DFT results

hcp Ti (+0.8% biaxial strain in the (0001) plane) was studied in DFT-PBEsol, where its lattice parameter a equals 2.920 angstrom, its length of lattice vector c equals 4.549 angstrom, its ρ equals 4.734 g/cm^3, its average nearest-neighbor distance equals 2.831 angstrom, its shortest Ti–X distance (X in the first shell) equals 2.831 angstrom and its longest Ti–neighbour distance in the first coordination sphere equals 2.920 angstrom. In experiments on unstrained Ti (P63/mmc), the density is 4.5 g/cm³ (wire). In experiments on unstrained Ti (hcp, P63/mmc), a = 2.95, c = 4.71 Å.
Within PET-OMat-S (machine-learned potential), Hg6SeS2Te3 (P31m, trigonal) is found to have a formation energy of -0.13 eV per atom.
Within bond-order (force field), zinc-blende GaAs (F-43m, cubic) (+2% biaxial strain in the (001) plane) is found to have a cell volume per atom of 23.2 Å3/atom. In experiments on unstrained GaAs (F-43m), the volume is 22.59 Å³/atom (diffraction).
ordered GaP0.75As0.25 (Cm, monoclinic) (+3% uniaxial strain along [010], other dimensions held) was studied in SCAN, where its hole eff. mass (directional harmonic avg.) equals 0.175 m0.
Within DFT-PBEsol, Ru4GeSi3 (R3) (+2.4% biaxial strain in the (11-20) plane) is found to have a lowest zone-centre optic mode frequency (negative when imaginary) of 141.4 cm⁻¹.
anti-NiAs-type NbN was studied in DFT (LDA), where its density of states N(E) averaged over approximately EF ± 0.2 eV equals 0.307 states/eV per atom and its average band velocity magnitude at EF equals 4.244 10⁵ m/s.
Within DFT (r2SCAN), NaLaTi2O6 (P4/mmm, tetragonal) is found to have a lattice parameter a of 3.866 angstrom, a length of lattice vector c of 7.827 angstrom, a ρ of 5.019 g/cm^3, an average nearest-neighbor distance of 2.084 angstrom, a shortest Na–X distance (X in the first shell) of 2.734 angstrom and a longest Na–neighbour distance in the first coordination sphere of 2.842 angstrom.
ordered CdS0.4Se0.4Te0.2 (I-4m2, tetragonal) was studied in PET-OMat-S (machine-learned potential), where its cell volume per atom equals 29.5 Å3/atom.
Within DFT (LDA), SnSb2Te4 (R-3m, rhombohedral) is found to have a formation energy of -0.18 eV per atom. Measurements on it find a formation enthalpy of -143.6 kJ/mol, or -0.2126 eV/atom (powder, 298 K, EMF of concentration cells).
CuAuRe2O8 (I-4) was studied in DFT-PBE, where its conduction-band effective mass equals 1.05 m0.
Within PET-OMat-S (machine-learned potential), Mg2CdZn3O6 (Pmmm) (+1.6% biaxial strain in the (001) plane) is found to have a cell volume per atom of 10.9 Å3/atom.
Within DFT-PBE, a sheet of Sb2Te3 is found to have a lattice parameter a of 4.314 angstrom, an average nearest-neighbor distance of 3.053 angstrom, a thickness excluding van der Waals radii of 7.406 angstrom, a shortest Sb–X distance (X in the first shell) of 3.018 angstrom and a longest Sb–neighbour distance in the first coordination sphere of 3.194 angstrom.
Within mBJ, ordered In0.8Al0.2P0.2As0.8 (Cm, monoclinic) (-1% biaxial strain in the (010) plane) is found to have a calculated band gap of 1.17 eV.
Rb2PbSeSO6 (R-3m) was studied in WC, where its calculated band gap equals 3.03 eV.
Within DFT-PBE, a 2D slab of GeSb2Se2Te2 (-1.5% biaxial strain in its plane) (remark: doubtful) is found to have an ionization potential (IP) of 5.56 eV.
Within GW (G0W0 from PBE), Al2B3N5 (Cm) is found to have a calculated smallest valence-to-conduction band gap at the same k-point of 4.404 eV.